HSE run on BaF6Si in Fm-3m, (110) surface plane, film thickness 12.1 Å finished: ionization energy = 9.1 eV
r²SCAN run on anti-NiAs-type BRh, neutral V_B defect, 32-atom cell, B-rich growth conditions finished: defect formation enthalpy ΔHf = 0.6 eV
PBEsol+DMFT run on Zr-Ru-Ga compound Zr2RuGa3 in P63/mmc, neutral V_Ru defect, cell size N_atoms = 36 finished: maximum long-time d-shell magnetic moment in the paramagnetic phase = 0.100 μB, largest instantaneous d-electron local moment = 1.517 μB
SOGGA11 run on Cu2HgSiS4 in Pmn21, As substituting for Si, 1 in 4 finished: calculated largest energy gap near the Fermi level = 0.479 eV, calculated gap between the highest occupied and lowest unoccupied levels = 0.000 eV
GGA-PBEsol run on W-Pt-Cu-Al compound W4PtCuAl10 in I4/mmm finished: DOS within ~0.4 eV of EF = 0.356 states/eV per atom, GH = 96.16 GPa, Hill-averaged Young's modulus = 242.5 GPa, elastic stiffness c11 = 350.1 GPa, elastic stiffness c12 = 80.42 GPa, elastic stiffness c13 = 89.73 GPa
LDA run on MgSe2 in C2/m, (010) surface, 8.9 Å film (remark: doubtful: the gap is so narrow that the bands may be crossed or inverted) finished: calculated direct band gap = 0.111 eV
r²SCAN run on Sr2SbSnP in P21/m, (010) surface, 4.4 Å film finished: electron affinity (EA) = 3.3 eV
HISS run on tin selenide (SnSe) in P21/m, 2D form, number of layers: 1 (remark: doubtful: the cells may differ in a second way, such as a distortion that only some of them made, so their differences needn't come from the stated change) finished: calculated direct band gap = 1.579 eV, reciprocal of the direction-averaged inverse hole effective mass = 0.112 m₀ [observed: bulk SnSe (orthorhombic layered Pmcn, Pnma): smallest direct gap = 1.05 eV (300 K, polarised white-light reflection/transmission)]